Simulation summary

- CeAu2Sn2 [I4/mmm, No. 139]: PET-OMat-S (machine-learned potential) (remark: doubtful: it relaxed to a cell whose proportions differ from the given one's by over 8%) volume per atom 25.3 Å³ per atom
- boron nitride (BN) [F-43m, No. 216], -2% biaxial strain in the (111) plane: GFN1-xTB (tight binding) volume per atom 5.7 Å³ per atom [lab value: unstrained BN (F-43m): volume 5.91 Å³/atom (diffraction)]
- TaNb2Mo8 [C2/m, No. 12]: DFT-PBEsol volume per atom 15.9 Å³ per atom
- Ca3GeO [Imma], +0.75% uniaxial strain along [010]: DFT-PBEsol volume per atom 20.5 Å³ per atom [lab value: unstrained Ca3GeO (Pm-3m): volume 21.14 Å³/atom (diffraction)]
- Ag3TiF7 [R3m, No. 160]: revTPSS volume per atom 13.3 Å³ per atom
- SrCuSe2 [Cmcm, No. 63], +1.2% biaxial strain in the (001) plane: DFT-r2SCAN volume per atom 26.7 Å³ per atom
- GeSi7 [R-3m, No. 166], +0.8% biaxial strain in the (0001) plane: DFT-PBEsol volume per atom 22.0 Å³ per atom
- Ba3Mg2Cu2Bi4 [P-3m1, No. 164]: SevenNet-l3i5+D3(BJ) (machine-learned potential) volume per atom 31.5 Å³ per atom
- Sr2PdGa3 [Fmmm, No. 69]: BEEF-vdW volume per atom 26.2 Å³ per atom
- V5Ru [P4/mmm]: SevenNet-0 (machine-learned potential) volume per atom 13.5 Å³ per atom
- SnPt2SeS2 [C2/m]: DFT-r2SCAN volume per atom 21.1 Å³ per atom
- V2C [P-3m1]: OFR2 volume per atom 10.7 Å³ per atom [lab value: V2C (Pbcn): volume 10.99 Å³/atom (diffraction)]
- Be2HgZn2Se5 [R3m, No. 160], +1.5% uniaxial strain along [11-20]: DFT-r2SCAN volume per atom 21.9 Å³ per atom
- CrIn12 [Im-3, No. 204]: DFT-PBEsol (remark: not the ground state) volume per atom 24.1 Å³ per atom
- CaCoRuGe2 [I-4m2, No. 119], +0.8% uniaxial strain along [001]: DFT-r2SCAN volume per atom 17.2 Å³ per atom
- Ti3Ru2Al [P4/mmm, No. 123]: DFT-r2SCAN volume per atom 14.9 Å³ per atom
- Ca2Ag2GaSn3 [Cm, No. 8], at 0.5 GPa: DFT-PBEsol volume per atom 22.9 Å³ per atom
- SrLa2HfO6 [R-3, No. 148]: DFT-HSE06 volume per atom 15.8 Å³ per atom
- GaIn4As2Sb3 [I-4m2, No. 119], +1% uniaxial strain along [100]: DFT-PBEsol volume per atom 30.9 Å³ per atom
- Ca3Fe2PbO9 [P-3m1, No. 164]: PET-OMat-S (machine-learned potential) volume per atom 12.8 Å³ per atom
- Y4GaInN6 [C2/m, No. 12]: PET-OMat-S (machine-learned potential) volume per atom 13.8 Å³ per atom
- Nb2PdSe4 [C2/m, No. 12]: DFT-PBEsol volume per atom 19.2 Å³ per atom
- BaPd2As2 [C2/m, No. 12], at 3 GPa: DFT-r2SCAN volume per atom 20.5 Å³ per atom
- HSF [P212121, No. 19]: HSE06+D3 volume per atom 13.4 Å³ per atom